DFT results

[rSCAN] fcc aluminum: volume = 16 A^3/atom [lab value: volume 16.41 Å³/atom (diffraction)]
[PBE] rhombohedral Ta2CuInO6 (R32, No. 155) (remark: doubtful: it includes the strain energy of another functional's geometry): formation energy = -1.9 eV atom⁻¹
[PBEsol] InNbC2 (P63mc): electron effective mass m* = 0.50 m_e
[HSE06] tetragonal Pb2F2ClBr (P4mm, No. 99): calculated bandgap = 4.1 eV